First-principles data

PBE0@PBE predicts that PbSi$_2$C$_3$ in Imm2 has a calculated direct band gap of 2.182 eV.

HSE06@PBE predicts that CsHgAs$_3$O$_6$ in R3 (biaxially strained by +1% in the (0001) plane) has a calculated direct band gap of 2.975 eV.

DFT (PBE) gives W$_4$SSe$_7$ in P3m1 (biaxially strained by -2.4% in the (0001) plane) a calculated direct band gap of 1.462 eV.

DFT (PBE) predicts that titanium tungsten oxide (TiWO$_5$) in I4mm has a calculated direct band gap of 0.735 eV.

HSE06@PBE gives CdIn2Se4 in P-42m (+4.5% shear strain between [110] and [001]) a calculated direct band gap of 1.581 eV. Measurements on unstrained CdIn2Se4 (α, P-42m) find a smallest direct gap of 1.64 eV (optical absorption).

WC predicts that Ga$_2$Al$_2$SbAs$_3$ in Fmm2 (sheared by +1.8% between the [001] and [010] axes) has a calculated direct band gap of 0.723 eV.

HSE06@PBE gives ZnSiS$_3$ in R3c (uniaxially strained by +2% along [0001]) (remark: doubtful: the step to a band edge, which was taken from another method's bands, may not hold here) a calculated direct band gap of 1.029 eV.

GW (G0W0 from PBE) predicts that mercury zinc sulfide (HgZnS$_2$) in P3m1 has a calculated direct band gap of 1.089 eV.

DFT (PBE) predicts that SnGeO$_4$ in I4$_1$/a has a calculated direct band gap of 1.320 eV.

PBE+D2 gives Mo$_4$S$_5$Se$_3$ in Cm (biaxially strained by -3.6% in the (100) plane) a calculated direct band gap of 1.097 eV.

SCAN gives GeSiO$_4$ in Cmmm (with the lattice vectors of SnSiO$_4$) a calculated direct band gap of 1.787 eV.

TASK gives strontium magnesium tin hydride (SrMg$_2$SnH$_8$) in P$\bar{3}$m1 a calculated direct band gap of 3.153 eV.

HSEsol predicts that cubic perovskite PbHfO$_3$ (at 5 GPa) has a calculated direct band gap of 3.451 eV. As measured, PbHfO3 (perovskite, Pbam) at ambient pressure has a band gap of 3.4 eV (optical measurement).

GW (G0W0 from PBE) predicts that B3 BeSe has a calculated direct band gap of 5.812 eV. As measured, BeSe (F-43m) has a smallest direct gap of 5.5 eV (zincblende, direct gap at zone centre).

r2SCAN meta-GGA gives tin oxide (SnO$_2$) in P6$_2$22 a calculated direct band gap of 2.672 eV. In experiments on SnO2 (rutile, P42/mnm), the band gap is 3.62 eV (298 K).

DFT (PBEsol) gives indium fluoride (InF$_3$) in Pm$\bar{3}$m a calculated direct band gap of 4.422 eV. Measurements on InF3 (R-3c) find a band gap of 8.2 eV.

DFT (PBEsol) gives β-MgCl$_2$ in P$\bar{3}$m1 (biaxially strained by +1.5% in the (0001) plane) a calculated direct band gap of 5.179 eV. As measured, unstrained MgCl2 (R-3m) has a band gap of 9.2 eV.

HSE06@PBE gives ZrSn$_2$GeO$_8$ in Cmm2 a calculated direct band gap of 3.649 eV.

rVV10 predicts that tantalum vanadium oxide (TaVO$_5$) in I4mm (at 4 GPa) has a calculated direct band gap of 0.234 eV.

GLLB-SC predicts that tungsten molybdenum selenide (WMoSe$_4$) in P$\bar{6}$m2 (+2.4% biaxial strain parallel to (0001), zero out-of-plane strain) has a calculated direct band gap of 1.344 eV. When unstrained WMoSe4 (alloy, P63/mmc) is measured, the smallest direct gap is 1.56 eV (optical absorption at room temperature).

DFT (PBEsol) predicts that Al2PAs in P3m1 has a calculated direct band gap of 1.851 eV.

DFT (PBE) gives Hf$_2$ZrSiO$_8$ in Amm2 a calculated direct band gap of 3.692 eV.

DFT (PBE) predicts that greenockite (CdS) has a calculated direct band gap of 1.105 eV. In the lab, it shows a band gap of 2.42 eV (bulk).

DFT (PBE) gives Ge$_2$N$_2$O in Cmc2$_1$ (uniaxially strained by +2.4% along [001]) a calculated direct band gap of 2.551 eV.

PBE0@PBE predicts that Ge$_4$HfSnO$_8$ in P2/m has a calculated direct band gap of 3.192 eV.

DFT-LDA gives TiO2(B) in C2/m a calculated direct band gap of 2.802 eV. As measured, TiO2 (anatase, I41/amd) has a smallest direct gap of 3.98 eV (experiment quoted from earlier work).

DFT (PBE) predicts that w-BN in P6$_3$mc (uniaxially strained by +0.5% along [0001]) has a calculated direct band gap of 8.186 eV. In the lab, BN (hexagonal (layered), P63/mmc) shows a smallest direct gap of 6.42 eV (film, 300 K, photocurrent excitation spectroscopy).

HSE06@PBE gives SnSiO$_4$ in P2$_1$/c (at 8 GPa) a calculated direct band gap of 4.346 eV.

HSE06@PBE predicts that GeSi$_4$C$_5$ in P3m1 (+1% biaxial strain parallel to (0001), zero out-of-plane strain) has a calculated direct band gap of 3.781 eV.

PBE+D3(BJ) gives Ag$_3$AsSe$_3$ in R3c a calculated direct band gap of 1.231 eV.

DFT (PBEsol) predicts that zinc-blende AlSb (with the lattice vectors of GaSb) has a calculated direct band gap of 1.638 eV. In experiments on unstrained AlSb (F-43m), the smallest direct gap is 2.3 eV.

DFT (PBE) gives calcium zirconium titanium oxide (Ca$_2$ZrTiO$_6$) in P4/mmm (with the lattice vectors of Sr$_2$ZrTiO$_6$) a calculated direct band gap of 1.935 eV.